Calculated properties

DFT (r2SCAN) run on hexagonal ZnTe in P6422, no. 181 finished: volume = 25.9 Å3/atom [measured: ZnTe (F-43m): volume 28.08 Å³/atom (diffraction)]